Q: What does HSE06 give for hexagonal terbium indate [P63cm]?
A: The a-axis lattice constant is 6.310 Å and the length of lattice vector c is 12.259 Å.
When it is measured, a = 6.309, c = 12.307 Å (273 K, diffraction).

Q: What does HSE06 give for B2 LaAg?
A: The formation energy is -0.28 eV per atom.